Computed values

| Formula | Symmetry | System | expt. | Method | Remark | Result |
|---|---|---|---|---|---|---|
| S | P41212, tetragonal | at 4 GPa | - | DFT-LDA | doubtful: it includes the strain energy of another functional's geometry | enthalpy with the P42/mnm phase taken as zero -7.40 meV/atom |
| PbPtO3 | Cmcm | - | - | r2SCAN0 | - | calculated minimum vertical band gap 2.729 eV |
| Ca2Ag2GaSn3 | Cm | at 0.5 GPa | - | r2SCAN meta-GGA | - | V/N 24 Å3/atom |
| Mn3P | I-4, tetragonal | +1.6% uniaxial strain along [001] | - | DFT (PBEsol) | - | strain averaged over the two transverse directions -0.448 % |
| RbScTe2 | R-3m, rhombohedral | - | - | DFT (PBEsol) | without LO-TO splitting | highest Γ-point phonon frequency 234 cm-1 |
| BaPbF6 | R-3, rhombohedral | - | BaPbF6 (R-3m): volume = 15.08 Å³/atom (diffraction) | PET-MAD-S 1.6+D3(BJ) (machine-learned potential) | - | V/N 15 Å3/atom |
| Zn6SSe2Te3 | Pmm2, orthorhombic | - | - | DFT (PBEsol) | - | E_form -0.5 eV atom⁻¹ |
| Li8Pb | I4/mmm, tetragonal | on the lattice of Li8Ge | - | DFT-LDA | - | electronic density of states near the Fermi level (within about 0.2 eV) 0.373 states/eV per atom |
| V4Mo3Ru | P4/mmm, tetragonal | - | - | DFT-LDA | - | E_form -0.2 eV atom⁻¹ |
| CdSrSc4O8 | P-31m | - | - | DSH | - | calculated band gap 2.9 eV |
| Zr5Cd2C3 | R-3m, rhombohedral | - | - | HSE06 hybrid DFT | - | calculated band gap 0.0 eV |
| HfBr2Cl | Amm2, orthorhombic | - | - | r2SCAN+D3(BJ) | - | calculated band gap 0.2 eV |
| GaAlSe3 | Cmc21, orthorhombic | +2% uniaxial strain along [001], other dimensions held | - | HSE06+D3(BJ) | - | calculated band gap 1.7 eV |
| LaSc3O6 | Imm2, orthorhombic | +1% biaxial strain in the (010) plane, other dimensions held | - | AM05 | - | calculated band gap 3.5 eV |
| CaCoGe | P4/nmm, tetragonal | at 6 GPa | - | PBEsol+DMFT | - | largest screened d-shell local moment in the paramagnetic phase 0.186 Bohr magnetons; largest instantaneous d-shell magnetic moment 1.387 Bohr magnetons; quasi-particle mass in units of the bare band mass 1.241 |
| Sr2CaMgCl8 | Cmmm, orthorhombic | - | - | r2SCAN meta-GGA | - | calculated band gap 5.5 eV |
| CoCuIn | I4mm, tetragonal | at 12 GPa | - | BEEF-vdW | - | V/N 13 Å3/atom |
| CaGe2S3 | I4/mmm, tetragonal | on the lattice of CaSn2S3 | - | WC | - | effective mass of electrons 0.20 m₀ |
| K2BaPtO4 | I-4m2, tetragonal | +2% biaxial strain in the (001) plane, other dimensions held | - | SevenNet-0 (machine-learned potential) | - | strain energy E_s 7.595 meV/atom; average of the two in-plane principal stresses (tension taken as positive) 3.080 GPa |
| MgYPd4SnPb | C2/m, monoclinic | at 20 GPa | - | DFT-LDA | - | calculated band gap 0.0 eV |
| Ba5SrLa2In8 | I4/mmm | - | - | MS-B86bl | doubtful: it includes the strain energy of another functional's geometry | E_form -0.5 eV atom⁻¹ |
| NbMoCo | Cm, monoclinic | - | - | DFT (PBEsol) | - | V/N 14 Å3/atom |
| Mg2ZnSe2Te | I-4m2 | - | - | DFT (PBEsol) | - | elastic tensor component C33 62.93 GPa; elastic tensor component C44 18.81 GPa; ν (Hill average) 0.354; v_L (polycrystal) 4.103 km/s; polycrystalline transverse sound velocity 1.953 km/s; Debye temperature from elastic constants 217.9 K |
| hexagonal Y2O3 | P-3m1, trigonal | -3% uniaxial strain along [11-20] | unstrained Y2O3 (cubic bixbyite, Ia-3): optical gap = 5.71 eV (powder, diffuse reflectance) | GLLB-SC | - | calculated minimum vertical band gap 7.713 eV |